DFT results

crystal; symmetry; case; measured; method; volume [Å³/atom]
CrVH₄; P4/mmm; spin-unpolarized; -; r²SCAN; 5.8
Co2In2Si3; P-3m1; -; -; r²SCAN; 16.1
ZnBeSe2; I-42d; -; -; r²SCAN; 19.8
AuRb; P4̄3n; -; AuRb (Pm-3m): volume = 34.64 Å³/atom (diffraction); r²SCAN; 36.3
MgCaO₂; P4/nmm; -; -; r²SCAN; 11.8
Sr₂SbF; R3̄m; -; -; r²SCAN; 28.8
Sn₆Rh₂Ge; Pmmn; -; -; GGA-PBEsol; 22.9
AgRu₃Fe₃; P6/mmm; -; -; r²SCAN; 13.6